HSE06 hybrid DFT run on orthorhombic Rb3AuSn4 (space group Pmmn) finished: computed bandgap energy = 1.0 eV
r2SCAN meta-GGA run on tetragonal Zr2Ag (space group P4/nmm) finished: computed bandgap energy = 0.0 eV
r2SCAN+U+rVV10 run on triclinic KHg2MnBr8 (space group P-1) finished: computed bandgap energy = 0.4 eV
HSE06 hybrid DFT run on triclinic Li2AgMnCl6 (space group P1) finished: computed bandgap energy = 0.0 eV
HSE06 hybrid DFT run on orthorhombic Ba4In2O7 (space group Cmcm) finished: computed bandgap energy = 2.9 eV
HSE06 hybrid DFT run on tetragonal CaLa4N4 (space group I4/m) finished: computed bandgap energy = 0.0 eV
HSE06 hybrid DFT run on orthorhombic Ag2HgSF2 (space group Cmcm) finished: computed bandgap energy = 2.2 eV
r2SCAN+rVV10 run on BH3Se (space group Pmc21) finished: computed bandgap energy = 4.7 eV
HSE06 hybrid DFT run on RbSnBr2F (space group P21/m) finished: computed bandgap energy = 3.6 eV
HSE06 hybrid DFT run on monoclinic Sr3Ir2Sb4 (space group C2/m) finished: computed bandgap energy = 0.0 eV
HSE06 hybrid DFT run on monoclinic CeSCl (space group P21/c) finished: computed bandgap energy = 3.4 eV
HSE06 hybrid DFT run on orthorhombic AgScZrSe4 (space group Imma) finished: computed bandgap energy = 0.9 eV
HSE06 hybrid DFT run on trigonal BaCu2GeSe4 (space group P3121) finished: computed bandgap energy = 1.7 eV; vs lab value: band gap = 1.88 eV (powder)
HSE06 hybrid DFT run on Rb3CePm2S6 (space group C2/m) (remark: 4f levels left out) finished: computed bandgap energy = 2.9 eV
HSE06 hybrid DFT run on orthorhombic CsVOF3 (space group Pbam) finished: computed bandgap energy = 4.3 eV
r2SCAN meta-GGA run on tetragonal SrPt2GaSi (space group P4/nmm) finished: computed bandgap energy = 0.0 eV